Computed values

Within r2SCAN, Na1 O8 Rb3 Ru2 in P-3m1 is found to have a bulk elastic modulus of 30 GPa.
AgBiTe2 in R-3m was studied in r²SCAN+rVV10, where its bulk elastic modulus equals 56 GPa.
La3 N1 Si1 in Pnma was studied in r²SCAN+rVV10, where its bulk elastic modulus equals 75 GPa.
Within r2SCAN, Mn1 Sn4 Ti1 in P6_222 is found to have a bulk elastic modulus of 67 GPa.
Within r²SCAN+D4, Sc4SbTe3 in P63/mmc is found to have a bulk elastic modulus of 70 GPa.
Within r2SCAN, Er2Pd3In in P-3m1 is found to have a bulk elastic modulus of 111 GPa.
Within r2SCAN, Ta4AlC3 in P63/mmc is found to have a bulk elastic modulus of 249 GPa. Measurements on Ta4AlC3 (P63/mmc) find a bulk modulus of 261 GPa (powder, anvil cell compression).
Within r²SCAN+rVV10, Mo2 Ta1 in Fd-3m is found to have a bulk elastic modulus of 251 GPa.
Within r²SCAN+rVV10, zinc molybdate in P2/c is found to have a bulk elastic modulus of 158 GPa.
cadmium oxalate in P2_1/c was studied in r²SCAN+rVV10, where its bulk elastic modulus equals 61 GPa.
Within r²SCAN+rVV10, Na1 O6 Sb1 Sr1 Zr1 in F-43m is found to have a bulk elastic modulus of 178 GPa.
Sr3Ta4O12 in Im-3 was studied in r2SCAN, where its bulk elastic modulus equals 193 GPa.
Within r²SCAN+rVV10, Au1 Rb1 Se1 in Cmcm is found to have a bulk elastic modulus of 19 GPa.
Within r2SCAN, Cu2 Hg1 S2 Se2 Sn1 in C2 is found to have a bulk elastic modulus of 65 GPa.
Within r2SCAN, Ca2Ni3O8 in C2/m is found to have a bulk elastic modulus of 147 GPa.
cubic Zn2Ti3O8 was studied in r²SCAN+U, where its bulk elastic modulus equals 140 GPa.